Task: estimate the GGA-PBEsol result for GaAlCuPt₄La in P2/m.
Answer: volume per atom 17 A^3/atom

Task: estimate the EAM (force field) result for AlAu₅ in P6̄2m.
Answer: volume per atom 17 A^3/atom

Q: What does GGA-PBEsol give for Ti3CuPt2 in P4/mmm?
A: The volume per atom is 15 A^3/atom.

Task: estimate the GGA-PBEsol result for BaBF₅ in Amm2.
Answer: volume per atom 14 A^3/atom

Experiment gives RbAuSe (Cmcm) a volume of 31.76 Å³/atom (diffraction).
Task: estimate the r²SCAN result for RbAuSe in Cmcm.
Answer: volume per atom 33 A^3/atom

Task: estimate the MACE-MPA-0 (machine-learned potential) result for Bi₃O₄I in P4/mmm.
Answer: volume per atom 20 A^3/atom

Task: estimate the GGA-PBEsol result for Ga₃SiCPN₂ in Pm.
Answer: volume per atom 13 A^3/atom

Q: What does SevenNet-l3i5 (machine-learned potential) give for GaInCu₆Au₈ in Cmmm (remark: doubtful: it relaxed to a cell whose proportions differ from the given one's by over 8%)?
A: The volume per atom is 16 A^3/atom.

Q: What does rev-vdW-DF2 give for SbSe in Cm?
A: The volume per atom is 29 A^3/atom.

Q: What does GGA-PBEsol give for AlSc₂Y₂N₅ in C2/m?
A: The volume per atom is 12 A^3/atom.

Q: What does MACE-MPA-0 (machine-learned potential) give for Ru₂NdGe₂ in I4/mmm?
A: The volume per atom is 19 A^3/atom.

Q: What does GGA-PBEsol give for PdRuCr₂Nb₄ in Pm?
A: The volume per atom is 15 A^3/atom.